When Au3Ag4 (Immm) (+1.2% uniaxial strain parallel to [010]) is calculated with EAM (force field), the elastic strain energy is 0.392 meV atom⁻¹ and the axial stress under uniaxial loading (tensile positive) is 0.628 GPa. We ran PBEsol on Ta2WMoC4 (Pmm2) (keeping the Ta2WMoN4 lattice) and found that its room-temperature resistivity is 43 uOhm cm. We ran HSE06 on K2YO6Br (Fm-3m) and found that its calculated smallest direct gap is 2.458 eV. We ran PBEsol on AuCuAl2Te4 (I-42m) and found that its minimum optical phonon frequency ω_min at the Γ point (imaginary modes negative) is 35.71 cm-1. When MgSiO3 post-perovskite is calculated with DD-r2SCANH, the calculated smallest direct gap is 9.084 eV. In the lab, MgSiO3 (enstatite, Pbca) shows a band gap of 8.8 eV (300 K, normal-incidence specular reflectance). When Ti3WN2 (Imm2) is calculated with PET-OMat-S (machine-learned potential), the formation energy from the elements is -1.1 eV atom⁻¹. When InGa3Al2P6 (P3m1) is calculated with HSE06, the calculated smallest direct gap is 1.893 eV. We ran DD-PBE0 on InGa3Te3S (P3m1) (under an applied pressure of 1.5 GPa) and found that its calculated bandgap energy is 1.0 eV. We ran DD-PBE0 on BiNbO4 (I4_1/amd) and found that its calculated smallest direct gap is 4.721 eV. Experiment gives BiNbO4 (P-1) an optical gap of 3.36 eV (at an unstated temperature, by diffuse reflectance, on a polycrystal). When NiPd4Bi (C2/m) is calculated with BEEF-vdW, the near-Fermi-level density of states (DOS, window half-width ≈ 0.4 eV) is 1.080 states/eV per atom. We ran BEEF-vdW on Rb4HgP2 (R-3m) and found that its electron effective mass is 0.28 m₀. When Ag2AuSn2 (P3m1) (on the lattice of Pd2AuSn2) is calculated with PBEsol, the c-axis resistivity scaling figure of merit (ρ0λ) is 15.72 10⁻¹⁶ Ω m².